Computed values

We ran PET-MAD-S 1.6 (machine-learned potential) on Ga5NP2As2 (space group R3m) and found that its G_VRH is 45.84 GPa, its polycrystalline Young's modulus (Hill) is 116.1 GPa, its second-order elastic constant C11 is 141.7 GPa, its second-order elastic constant C12 is 61.38 GPa, its second-order elastic constant C13 is 38.66 GPa and its second-order elastic constant C33 is 183.7 GPa. We ran PET-MAD-S 1.6 (machine-learned potential) on Nb8AsP7 (space group C2) and found that its G_VRH is 98.41 GPa and its polycrystalline Young's modulus (Hill) is 247.0 GPa. When rhombohedral FeCoAl₂As₂ (space group R-3m) is calculated with MACE-MPA-0 (machine-learned potential), the G_VRH is 38.71 GPa, the polycrystalline Young's modulus (Hill) is 100.3 GPa, the second-order elastic constant C11 is 129.6 GPa, the second-order elastic constant C12 is 64.47 GPa, the second-order elastic constant C13 is 58.36 GPa and the second-order elastic constant C33 is 115.4 GPa. When HfIr2 (space group Fd-3m) is calculated with PET-OMat-S (machine-learned potential), the G_VRH is 93.67 GPa, the polycrystalline Young's modulus (Hill) is 249.7 GPa, the second-order elastic constant C11 is 347.8 GPa, the second-order elastic constant C12 is 199.5 GPa, the second-order elastic constant C44 is 109.5 GPa and the ν_H is 0.333. We ran MACE-MPA-0 (machine-learned potential) on rhombohedral CoCu₂Al (space group R3m) and found that its G_VRH is 52.16 GPa, its polycrystalline Young's modulus (Hill) is 138.3 GPa, its second-order elastic constant C11 is 208.7 GPa, its second-order elastic constant C12 is 89.68 GPa, its second-order elastic constant C13 is 84.82 GPa and its second-order elastic constant C33 is 260.3 GPa. When monoclinic In₂AlP₂As (space group Cm) is calculated with PET-MAD-S 1.6+D3(BJ) (machine-learned potential), the G_VRH is 34.04 GPa, the polycrystalline Young's modulus (Hill) is 87.48 GPa, the ν_H is 0.285, the Vickers hardness (empirical model) is 5.140 GPa, the longitudinal sound speed in the polycrystalline material is 5.026 km/s and the transverse sound velocity v_t of the polycrystalline aggregate is 2.756 km/s. We ran SevenNet-l3i5 (machine-learned potential) on rhombohedral ordered PbZr₀.₅Hf₀.₅O₃ (space group R3m) and found that its G_VRH is 52.55 GPa, its polycrystalline Young's modulus (Hill) is 137.4 GPa, its structural energy difference relative to the Cm form is -1.28 meV atom⁻¹, its ν_H is 0.307, its longitudinal sound speed in the polycrystalline material is 4.673 km/s and its transverse sound velocity v_t of the polycrystalline aggregate is 2.464 km/s. When rhombohedral ordered Ge₀.₅Sn₂.₅N₄ (space group R-3m) is calculated with PET-MAD-S 1.6 (machine-learned potential), the G_VRH is 107.0 GPa, the polycrystalline Young's modulus (Hill) is 269.7 GPa, the second-order elastic constant C11 is 360.6 GPa, the second-order elastic constant C12 is 113.8 GPa, the second-order elastic constant C13 is 90.54 GPa and the second-order elastic constant C33 is 379.1 GPa. When cubic LiRuCd₂ (space group Fm-3m) (lattice fixed to that of LiRuIn₂) is calculated with PET-OMat-S (machine-learned potential), the G_VRH is 29.80 GPa, the polycrystalline Young's modulus (Hill) is 79.57 GPa, the second-order elastic constant C11 is 96.08 GPa, the second-order elastic constant C12 is 72.73 GPa, the second-order elastic constant C44 is 54.70 GPa and the ν_H is 0.335. When rhombohedral ordered Hg₀.₅Zn₀.₅Te (space group R3m) is calculated with Stillinger-Weber (force field), the G_VRH is 17.08 GPa, the polycrystalline Young's modulus (Hill) is 45.81 GPa, the second-order elastic constant C11 is 78.10 GPa, the second-order elastic constant C12 is 38.28 GPa, the second-order elastic constant C13 is 32.93 GPa and the second-order elastic constant C33 is 69.39 GPa. We ran PET-OMat-S+D3(BJ) (machine-learned potential) on hexagonal HfSiC₂ (space group P6₃mc) and found that its G_VRH is 51.67 GPa, its polycrystalline Young's modulus (Hill) is 140.5 GPa, its second-order elastic constant C11 is 272.8 GPa, its second-order elastic constant C12 is 113.0 GPa, its second-order elastic constant C13 is 94.78 GPa and its second-order elastic constant C33 is 360.1 GPa. When cubic YBr₃ (space group Pm-3m) is calculated with r2SCAN meta-GGA, the G_VRH is 15.34 GPa, the polycrystalline Young's modulus (Hill) is 39.68 GPa, the second-order elastic constant C11 is 82.79 GPa, the second-order elastic constant C12 is 6.59 GPa and the second-order elastic constant C44 is 7.44 GPa. When cubic NiTiF₆ (space group Fm-3m) (lattice fixed to that of NiZrF₆) is calculated with PBE+U, the G_VRH is 26.91 GPa, the polycrystalline Young's modulus (Hill) is 67.58 GPa, the second-order elastic constant C11 is 99.42 GPa, the second-order elastic constant C12 is 19.40 GPa, the second-order elastic constant C44 is 20.53 GPa and the max. atomic spin moment m_s is 1.848 μ_B. When tetragonal PtNi₄Cu₅ (space group P4/mmm) is calculated with MACE-MPA-0 (machine-learned potential), the G_VRH is 44.43 GPa, the polycrystalline Young's modulus (Hill) is 122.2 GPa, the second-order elastic constant C11 is 169.9 GPa, the second-order elastic constant C12 is 161.7 GPa, the second-order elastic constant C13 is 157.2 GPa and the second-order elastic constant C33 is 174.4 GPa. When InGaSe2 (space group P-6m2) is calculated with r²SCAN+D3(BJ), the G_VRH is 18.38 GPa, the polycrystalline Young's modulus (Hill) is 46.37 GPa, the second-order elastic constant C11 is 84.92 GPa, the second-order elastic constant C12 is 24.80 GPa and the second-order elastic constant C13 is 11.40 GPa. In experiments on GaN (P63mc), the Young's modulus is 320 GPa. In experiments on GaN (wurtzite, P63mc), the shear modulus is 121 GPa (single crystal, indentation). When rock-salt GaN (space group Fm-3m) is calculated with GGA-PBE, the G_VRH is 139.4 GPa, the polycrystalline Young's modulus (Hill) is 341.8 GPa, the second-order elastic constant C11 is 313.2 GPa, the second-order elastic constant C12 is 155.1 GPa and the second-order elastic constant C44 is 203.8 GPa. We ran GGA-PBEsol on B3 AlP (lattice fixed to that of GaP) and found that its G_VRH is 45.62 GPa, its polycrystalline Young's modulus (Hill) is 117.8 GPa, its second-order elastic constant C11 is 134.2 GPa, its second-order elastic constant C12 is 73.61 GPa and its second-order elastic constant C44 is 60.06 GPa. We ran PET-OMat-S (machine-learned potential) on PdMnS2 (space group Pmm2) (remark: not the ground state) and found that its G_VRH is 12.26 GPa, its polycrystalline Young's modulus (Hill) is 34.19 GPa, its ν_H is 0.395, its longitudinal sound speed in the polycrystalline material is 3.815 km/s, its transverse sound velocity v_t of the polycrystalline aggregate is 1.590 km/s and its θ_D from the mean sound velocity is 199.6 K. We ran PET-OMat-S (machine-learned potential) on YScIn2N4 (space group C2) and found that its G_VRH is 93.64 GPa, its polycrystalline Young's modulus (Hill) is 234.8 GPa, its highest zone-center phonon frequency of the computed cell is 564.5 cm^-1, its total energy minus that of the Pmm2 configuration in which 46% of pairs are unlike is 8.972 meV atom⁻¹, its ν_H is 0.254 and its longitudinal sound speed in the polycrystalline material is 6.541 km/s. Measurements on HfN (Fm-3m) find a Young's modulus of 420 GPa (ceramic, 298 K, stoichiometric, porosity unknown). Measurements on HfN (cubic, Fm-3m) find a shear modulus of 202 GPa. When hexagonal HfN (space group P6₃/mmc) is calculated with PET-OMAD-S (machine-learned potential), the G_VRH is 152.7 GPa, the polycrystalline Young's modulus (Hill) is 380.1 GPa, the second-order elastic constant C11 is 466.1 GPa, the second-order elastic constant C12 is 160.7 GPa, the second-order elastic constant C13 is 124.1 GPa and the second-order elastic constant C33 is 485.2 GPa. When GeSi4C5 (space group P3m1) is calculated with PET-OMat-S (machine-learned potential), the G_VRH is 174.7 GPa, the polycrystalline Young's modulus (Hill) is 405.8 GPa, the second-order elastic constant C11 is 460.4 GPa, the second-order elastic constant C12 is 90.51 GPa, the second-order elastic constant C13 is 48.33 GPa and the second-order elastic constant C33 is 503.4 GPa. As measured, HfO2 (P21/c) has a shear modulus of 109.2 GPa (powder, sonic resonance at room temperature). As measured, HfO2 (phase not stated) has a Young's modulus of 220 GPa. When anatase HfO₂ is calculated with GGA-PBEsol, the G_VRH is 49.28 GPa, the polycrystalline Young's modulus (Hill) is 136.4 GPa and the structural energy difference relative to the Pca21 form is 17.76 meV atom⁻¹. When monoclinic Mo₂NbCN₂ (space group Pm) is calculated with MACE-MPA-0 (machine-learned potential), the G_VRH is 61.21 GPa and the polycrystalline Young's modulus (Hill) is 169.4 GPa. In experiments on unstrained CdS (P63mc), the C11 is 90.7 GPa. In experiments on unstrained CdS (hexagonal, P63mc), the shear modulus is 15 GPa (polycrystal, 293 K), the Young's modulus is 42 GPa (293 K, polycrystal average from single-crystal data), the C12 is 58.1 GPa (single crystal) and the C13 is 46.2 GPa (single crystal). We ran r2SCAN meta-GGA on hexagonal CdS (space group P6₃mc) (lattice fixed to that of CdSe) and found that its G_VRH is 19.19 GPa, its polycrystalline Young's modulus (Hill) is 48.08 GPa, its second-order elastic constant C11 is 59.61 GPa, its second-order elastic constant C12 is 21.76 GPa and its second-order elastic constant C13 is 16.02 GPa. We ran MACE-MPA-0 (machine-learned potential) on tetragonal ordered Mg₀.₅Hg₀.₂₅Zn₀.₂₅O (space group P4/mmm) and found that its G_VRH is 47.35 GPa, its polycrystalline Young's modulus (Hill) is 127.3 GPa, its second-order elastic constant C11 is 175.4 GPa, its second-order elastic constant C12 is 118.1 GPa, its second-order elastic constant C13 is 115.7 GPa and its second-order elastic constant C33 is 173.3 GPa. When tetragonal TaAs (space group I4₁md) is calculated with PET-MAD-S 1.6 (machine-learned potential), the G_VRH is 92.10 GPa, the polycrystalline Young's modulus (Hill) is 229.5 GPa, the second-order elastic constant C11 is 277.7 GPa, the second-order elastic constant C12 is 107.4 GPa, the second-order elastic constant C13 is 96.07 GPa and the second-order elastic constant C33 is 214.7 GPa. When monoclinic Pt₂PdNiGe₄ (space group Pm) is calculated with PET-OMat-S (machine-learned potential), the G_VRH is 45.54 GPa, the polycrystalline Young's modulus (Hill) is 122.4 GPa, the ν_H is 0.344, the longitudinal sound speed in the polycrystalline material is 4.184 km/s, the transverse sound velocity v_t of the polycrystalline aggregate is 2.039 km/s and the θ_D from the mean sound velocity is 270.5 K. We ran PET-OMat-S (machine-learned potential) on rhombohedral ordered Ga₀.₅Al₀.₅P (space group R3m) (lattice fixed to that of GaAlAs₂) and found that its G_VRH is 42.89 GPa, its polycrystalline Young's modulus (Hill) is 96.28 GPa, its second-order elastic constant C11 is 104.3 GPa, its second-order elastic constant C12 is 14.30 GPa, its second-order elastic constant C13 is 8.85 GPa and its second-order elastic constant C33 is 109.8 GPa. As measured, Cu2O (Pn-3m) has a shear modulus of 10.35 GPa (Cu2O type, Hill average from single-crystal elastic constants, ultrasonic pulse), a Young's modulus of 30.1 GPa, a C11 of 126.1 GPa (cuprite, 293 K), a C12 of 105 GPa, a C44 of 10.9 GPa (4 K, ultrasonic pulse echo) and a Poisson's ratio of 0.453 (Cu2O type, 293 K, Hill average from single-crystal elastic constants, ultrasonic pulse). When cuprite (Cu₂O) is calculated with DFT-LDA (remark: doubtful), the G_VRH is 2.80 GPa, the polycrystalline Young's modulus (Hill) is 8.35 GPa, the second-order elastic constant C11 is 165.7 GPa, the second-order elastic constant C12 is 149.9 GPa, the second-order elastic constant C44 is 1.15 GPa and the ν_H is 0.491. Experiment gives GaP (F-43m) a shear modulus of 56.5 GPa, a Young's modulus of 140 GPa, a C11 of 141.2 GPa (cubic ZnS structure), a C12 of 62.53 GPa (single crystal, 300 K), a C44 of 70.47 GPa (single crystal, 300 K) and a Poisson's ratio of 0.307 (zincblende). We ran MACE-MPA-0+D3(BJ) (machine-learned potential) on zinc-blende GaP and found that its G_VRH is 39.44 GPa, its polycrystalline Young's modulus (Hill) is 102.1 GPa, its second-order elastic constant C11 is 119.4 GPa, its second-order elastic constant C12 is 64.65 GPa, its second-order elastic constant C44 is 50.35 GPa and its ν_H is 0.295. Experiment gives Te (P3121) a shear modulus of 16.67 GPa (A8, approximate), a Young's modulus of 41 GPa, a C11 of 32.7 GPa (trigonal, single crystal, constant electric field), a C12 of 9 GPa (single crystal, 293 K, ultrasonic), a C13 of 25.7 GPa (single crystal) and a C33 of 72 GPa. We ran PBEsol+D3 on trigonal Te (remark: doubtful) and found that its G_VRH is 25.88 GPa, its polycrystalline Young's modulus (Hill) is 63.69 GPa, its second-order elastic constant C11 is 62.98 GPa, its second-order elastic constant C12 is 15.10 GPa, its second-order elastic constant C13 is 31.82 GPa and its second-order elastic constant C33 is 82.08 GPa. When Ta2NbCN2 (space group Imm2) is calculated with PET-OMat-S (machine-learned potential), the G_VRH is 166.1 GPa, the polycrystalline Young's modulus (Hill) is 418.7 GPa, the highest zone-center phonon frequency of the computed cell is 750.6 cm^-1 and the energy difference ΔE with respect to the Amm2 ordered configuration is 3.665 meV atom⁻¹.